Simulation summary

ZrSe2 (space group I41/amd) | DFT-LDA | formation energy: -1.24 eV atom⁻¹
rhombohedral InSc4N5 (space group R-3m) | r2SCAN meta-GGA | formation energy: -1.73 eV atom⁻¹
trigonal K14Mn2O9 (space group P-3) | PBE+U | formation energy: -1.40 eV atom⁻¹
In2GaAlAs4 (space group P-4m2) | GGA-PBE | formation energy: -0.31 eV atom⁻¹
tetragonal In3Al (space group I4/mmm) | SevenNet-l3i5 (machine-learned potential) (remark: doubtful: it relaxed to a cell whose proportions differ from the given one's by over 8%) | formation energy: 0.11 eV atom⁻¹
PdSn4 (space group Ccce) | r2SCAN meta-GGA (remark: doubtful: it includes the strain energy of another functional's geometry) | formation energy: -0.16 eV atom⁻¹ [lab value: formation enthalpy = -135 kJ/mol]
InB5P6 (space group Cm) | GGA-PBE | formation energy: -0.09 eV atom⁻¹
monoclinic GeSn2N4 (space group P2_1/m) | GGA-PBE | formation energy: 0.32 eV atom⁻¹
La3Si2N3O4 (space group Immm) | optB88-vdW (remark: doubtful: it includes the strain energy of another functional's geometry) | formation energy: -2.46 eV atom⁻¹
hexagonal GeHfO4 (space group P-6m2) | r2SCAN meta-GGA | formation energy: -2.57 eV atom⁻¹
tetragonal ScCo4Si2 (space group P4_2/mnm) | GGA-PBE | formation energy: -0.57 eV atom⁻¹
hexagonal gallium telluride | DFT-LDA | formation energy: -0.31 eV atom⁻¹ [lab value: GaTe (C2/m): formation enthalpy = -78 kJ/mol (298 K, calorimetry)]
wurtzite silicon carbide, started as wurtzite | PBE+D2 (remark: doubtful: it includes the strain energy of another functional's geometry) | formation energy: -0.29 eV atom⁻¹ [lab value: SiC (cubic, beta, F-43m): formation enthalpy = -0.338 eV/atom (298.15 K)]
hexagonal W6ZnSiTe6 (space group P-6) | r2SCAN meta-GGA (remark: doubtful: it includes the strain energy of another functional's geometry) | formation energy: 0.21 eV atom⁻¹
orthorhombic GdReB4 (space group Pbam) | PBE+U | formation energy: -0.54 eV atom⁻¹
Li3PO4 (space group Pnma) | MACE-MPA-0+D3(BJ) (machine-learned potential) | formation energy: -2.61 eV atom⁻¹ [lab value: Li3PO4 (Pmn21): formation enthalpy = -2096 kJ/mol, or -2.715 eV/atom (powder, 298.15 K, evaluated thermochemical data)]